{"compound": "V2Ir3In", "space_group": "P4/mmm", "method": "PBEsol", "volume per atom [Å³ per atom]": 14.5}
{"compound": "Fe₇NiN₂", "space_group": "I4/mmm", "method": "HSE06", "volume per atom [Å³ per atom]": 11.2}
{"compound": "Zr₂TiNb₆", "space_group": "Fmmm", "system": "P = 6 GPa", "method": "HSE06", "volume per atom [Å³ per atom]": 18.2}
{"compound": "chalcopyrite zinc tin diphosphide", "system": "P = 2 GPa", "method": "PBEsol", "volume per atom [Å³ per atom]": 21.7}
{"compound": "ScNi₂Pb", "space_group": "Fm3̄m", "method": "PBEsol", "volume per atom [Å³ per atom]": 15.4}
{"compound": "ordered Mg₀.₇₅Hg₀.₂₅Se", "space_group": "P4̄3m", "method": "r²SCAN", "volume per atom [Å³ per atom]": 27.0}
{"compound": "Sc2Sb", "space_group": "P4/nmm", "method": "r²SCAN", "volume per atom [Å³ per atom]": 23.2, "observed": "volume 23.09 Å³/atom (293 K, diffraction)"}
{"compound": "Sb4S3SeTe2", "space_group": "R3m", "method": "r2SCAN+D3(BJ)-ATM", "volume per atom [Å³ per atom]": 27.5}
{"compound": "PVO₄", "space_group": "I4₁/amd", "method": "LDA", "volume per atom [Å³ per atom]": 9.4, "observed": "PVO4 (Cmcm): volume 10.65 Å³/atom (diffraction)"}
{"compound": "LaPdP", "space_group": "I4₁md", "method": "PBEsol", "volume per atom [Å³ per atom]": 20.6}
{"compound": "CaMg₃La₂", "space_group": "P4/mmm", "method": "MACE-MPA-0 (machine-learned potential)", "volume per atom [Å³ per atom]": 31.3}
{"compound": "ordered In₀.₇₅Ga₀.₂₅P₀.₇₅Sb₀.₂₅", "space_group": "R3m", "method": "r2SCAN+SOC", "volume per atom [Å³ per atom]": 26.5}
{"compound": "ordered Al₀.₂₅In₀.₇₅P₀.₇₅Sb₀.₂₅", "space_group": "Pm", "system": "uniaxial strain ∥ [100]: -2.4%", "method": "HSE06", "volume per atom [Å³ per atom]": 26.1}
{"compound": "Cd3Zn2Se2Te3", "space_group": "R3m", "method": "PET-OMAD-S (machine-learned potential)", "volume per atom [Å³ per atom]": 29.3}
{"compound": "CsScS₂", "space_group": "P6₃/mmc", "method": "HSE06", "volume per atom [Å³ per atom]": 25.8}
{"compound": "Fe3Rh", "space_group": "Pm-3m", "method": "HSE06", "remark": "not the ground state", "volume per atom [Å³ per atom]": 13.3}
{"compound": "ZnCN2", "space_group": "I-42d", "system": "at 6 GPa", "method": "PBEsol", "volume per atom [Å³ per atom]": 11.7, "observed": "ZnCN2 (I-42d) at ambient pressure: volume 13.16 Å³/atom (293 K, diffraction)"}
{"compound": "Y₃CuNi₂", "space_group": "P4/mmm", "method": "HSE06", "volume per atom [Å³ per atom]": 19.9}
{"compound": "CaVPt₂Sn", "space_group": "I4̄m2", "method": "vdW-DF3-opt2", "volume per atom [Å³ per atom]": 19.9}
{"compound": "NiPdZn2As2", "space_group": "P-4m2", "system": "-0.75% uniaxial strain along [100]", "method": "HSE12s", "volume per atom [Å³ per atom]": 16.1}
{"compound": "alpha-hexacelsian (barium aluminum silicate)", "method": "PBEsol", "volume per atom [Å³ per atom]": 14.6, "observed": "BaAl2Si2O8 (P21/c): volume 14.35 Å³/atom (diffraction)"}
{"compound": "Zn₂SnSe₄", "space_group": "P4̄2m", "method": "HSE06", "volume per atom [Å³ per atom]": 25.9}
{"compound": "4H-carborundum", "system": "P = 5 GPa", "method": "GFN1-xTB (tight binding)", "volume per atom [Å³ per atom]": 11.0, "observed": "SiC (R3m) at ambient pressure: volume 10.36 Å³/atom (diffraction)"}
{"compound": "ordered ReSTe₀.₂₅Se₀.₇₅", "space_group": "R3m", "method": "MACE-MPA-0 (machine-learned potential)", "volume per atom [Å³ per atom]": 20.0}